Compound; Space group; Theory; Volume [Å³/atom]; experimental value
Ag3Al; R-3m; PBEsol; 16.4; -
YSeO3F; P21/c; SevenNet-0+D3(BJ) (machine-learned potential); 13.6; -
bismuth niobate; I4₁/a; LDA; 12.9; BiNbO4 (P-1): volume 13.55 Å³/atom (diffraction)
Zr3Ga7; C2/m; r²SCAN; 17.5; -
K2Al2As2O; P-1; HSE06; 22.7; -
Ir3RhAl12; Imm2; PBEsol; 15.2; -
Ca₂Au₂Al; C2/c; PBEsol; 22.8; -
2H-gold; -; OFR2; 17.2; volume 17.77 Å³/atom (diffraction)
Sc8Pd4AgHgIn2; P2/m; SevenNet-l3i5 (machine-learned potential); 20.1; -
Fe₃Co₂; P4/mmm; MEAM (force field); 11.7; -
Fe₁₆IrAu; C2/m; MACE-MPA-0 (machine-learned potential); 12.5; -
NbGa; I4₁/amd; PET-OMat-S (machine-learned potential); 16.9; -
RbCl₂F; P4/mmm; r²SCAN; 26.9; -
In₅Al; Cmmm; r²SCAN; 24.8; -
scheelite-type scandium vanadate; -; HSE06; 10.4; ScVO4 (I41/amd): volume 11.79 Å³/atom (296 K, diffraction)
InGeTe₃; P2₁/m; PBEsol; 29.9; -